Formula; Symmetry; System; Method; Remark; Result; experimental value
ordered Sc₀.₆In₀.₄N; #71; Sn replacing Sc (site 1 of 2), 1 in 9; DFT (LDA); -; "calculated largest energy gap near the Fermi level 1.201 eV; calculated HOMO-LUMO gap 0.000 eV"; -
MoWS4; P-6m2; Sb substituting for Mo, 1 in 4; B3LYP; -; "calculated largest energy gap near the Fermi level 0.347 eV; calculated HOMO-LUMO gap 0.000 eV"; undoped MoWS4 (alloy, P63/mmc): band gap 1.4 eV (photoluminescence at ambient conditions)
MgH₄As₂O₈; #2; -; HSE06@PBE; -; "calculated largest energy gap near the Fermi level 5.405 eV; calculated HOMO-LUMO gap 5.405 eV"; -
ordered Ga₀.₅Al₀.₅As; #156; Zn replacing Al (site 3 of 3), 1 in 9; DFT-PBE; -; "calculated largest energy gap near the Fermi level 0.763 eV; calculated HOMO-LUMO gap 0.000 eV"; -
ordered Sn₀.₅Ge₀.₅S₂; #156; -; HSE06@PBE; -; "calculated largest energy gap near the Fermi level 1.367 eV; calculated HOMO-LUMO gap 1.367 eV"; -
AlSi₅Ge₆; #8; far pair; SCAN; -; "calculated largest energy gap near the Fermi level 0.498 eV; calculated HOMO-LUMO gap 0.000 eV"; -
Sr2TiO4; Immm; neutral O vacancy (site 3 of 3), under -0.75% of biaxial strain in the (100) plane, 35-atom cell; PBE0; doubtful: the moment doesn't fit the electron count, so bands are partly filled on this k-mesh; "calculated largest energy gap near the Fermi level 2.722 eV; calculated HOMO-LUMO gap 0.000 eV; total spin magnetic moment of the cell 1.5 Bohr magnetons; max. atomic spin moment ms 0.119 Bohr magnetons"; undoped Sr2TiO4 (I4/mmm): band gap 3.25 eV (powder, photoelectrochemical photocurrent spectrum)
ordered Si₀.₅Ge₂.₅N₄; #6; O replacing N (site 4 of 8), 1 in 16; PBEsol+D3(BJ); -; "calculated largest energy gap near the Fermi level 1.664 eV; calculated HOMO-LUMO gap 0.000 eV"; -
rutile MgF₂; -; neutral F monovacancy, under +1.5% of biaxial strain in the (001) plane, 24-atom cell; PBE0@PBE; -; "calculated largest energy gap near the Fermi level 6.164 eV; calculated HOMO-LUMO gap 2.089 eV; total spin magnetic moment of the cell 1 Bohr magnetons; max. atomic spin moment ms 0.039 Bohr magnetons"; undoped MgF2 (P42/mnm): optical gap 11.8 eV (single crystal)
Na₂Sr₂CS; #174; -; SCAN; -; "calculated largest energy gap near the Fermi level 0.368 eV; calculated HOMO-LUMO gap 0.368 eV"; -
In₂GaAlN₄; #82; under +1.5% of biaxial strain in the (001) plane; HSE06@PBE; -; "calculated largest energy gap near the Fermi level 1.902 eV; calculated HOMO-LUMO gap 1.902 eV"; -
β-Si₃N₄; #176; C replacing N (site 1 of 2), 1 in 16; DFT-PBEsol; doubtful; calculated largest energy gap near the Fermi level 2.567 eV; undoped Si3N4 (amorphous): band gap 5.0 eV (stoichiometric)
MgZnO2; R-3m; under -1.5% of biaxial strain in the (0001) plane ({111} on the underlying cubic axes); DFT-PBE; -; "calculated largest energy gap near the Fermi level 2.737 eV; calculated HOMO-LUMO gap 2.737 eV"; Mg0.5Zn0.5O (alloy): band gap 4.5 eV (film, metastable solid solution)
YN; #194; C replacing N, 1 in 24; HSE03; -; "calculated largest energy gap near the Fermi level 0.906 eV; calculated HOMO-LUMO gap 0.906 eV; total spin magnetic moment of the cell 1 Bohr magnetons; max. atomic spin moment ms 0.318 Bohr magnetons"; undoped YN (Fm-3m): band gap 1.5 eV
ScInAl₂N₄; #156; -; hybrid DFT (HSE06); -; "calculated largest energy gap near the Fermi level 2.720 eV; calculated HOMO-LUMO gap 2.720 eV"; -
rocksalt SrO; -; Ag replacing Sr, 25% Ag; DFT-PBEsol; -; "calculated largest energy gap near the Fermi level 0.979 eV; calculated HOMO-LUMO gap 0.000 eV"; undoped SrO (Fm-3m): band gap 5.7 eV